[r2SCAN+D3(BJ)] C10H2Br2O2S2 (C2/c) (remark: doubtful): CBM effective mass = 3.77 m0
[hybrid DFT (HSE06)] ordered AlAs0.8Sb0.2 (I-4), +2.25% uniaxial strain along [001], other dimensions held: mean nearest-neighbor separation = 2.497 angstrom, shortest As–neighbor distance in the first coordination shell = 2.478 angstrom, maximum distance from As to its first-shell neighbors = 2.493 angstrom
[DFT (r2SCAN)] ordered Hf3Te0.75S0.25 (P1), +3.6% biaxial strain in the (001) plane, other dimensions held (remark: doubtful): E(ε) − E(0) = 44.55 meV atom⁻¹
[DFT (r2SCAN)] Pb5CdSeTe5 (P3m1), -1.6% biaxial strain in the (0001) plane: volume = 32 Å^3/atom
[DFT (r2SCAN)] SrZrSe3 (Pnma): CBM effective mass = 0.55 m0
[DFT (r2SCAN)] B6PBi3Sb2 (P3m1): formation enthalpy = 0.5 eV per atom
[SCAN] FePt (Pm-3m) (remark: not the ground state): electronic DOS in a window of about ±0.2 eV centered on the Fermi energy = 1.050 states/eV per atom, mean carrier speed at the Fermi energy = 3.912 10⁵ m/s, spin polarization around the Fermi energy = -71.44 %, largest single-site spin moment (m_max) = 3.230 Bohr magnetons; vs observed: FePt (P4/mmm): ordered moment 2.8 μB (for Fe)
[SevenNet-l3i5 (machine-learned potential)] Cd4Pd2GaAl (P-6m2), -2.4% biaxial strain in the (0001) plane: E(ε) − E(0) = 10.71 meV atom⁻¹, average in-plane stress (σxx + σyy)/2 (tensile > 0) = -3.826 GPa
[SOGGA] IrCo4 (C2/m), -2.4% uniaxial strain along [100]: electronic DOS in a window of about ±0.2 eV centered on the Fermi energy = 1.509 states/eV per atom, spin polarization around the Fermi energy = -17.50 %, largest single-site spin moment (m_max) = 1.492 Bohr magnetons
[GLLB-SC] In2CS (I-42d), +1.5% uniaxial strain along [110]: reciprocal of the direction-averaged inverse hole effective mass = 0.232 m0
[DFT (PBEsol)] Hf3Nb2Pt (Cmmm), on the lattice of Ta3Nb2Pt: electronic DOS in a window of about ±0.2 eV centered on the Fermi energy = 1.123 states/eV per atom
[DFT (r2SCAN)] Pb8S5SeTe2 (P2/m), +3% uniaxial strain along [001]: volume = 29 Å^3/atom
[hybrid DFT (HSE06)] Na2SrBe2F8 (R-3m), +3.6% shear strain between [11-20] and [1-100] (remark: doubtful): reciprocal of the direction-averaged inverse hole effective mass = 5.032 m0
[hybrid DFT (HSE06)] KNaPH (P3m1): volume = 23 Å^3/atom
[DFT (PBEsol)] V7Ir (Im-3m): Poisson's ratio (Voigt–Reuss–Hill average) = 0.387, vL (polycrystal) = 5.881 km/s, transverse acoustic velocity vT in polycrystalline form = 2.523 km/s, Debye temperature (elastic) = 361.4 K
[r2SCAN+D3(BJ)] C6H8N3O5Re (P-1), at 4 GPa: calculated bandgap = 3.3 eV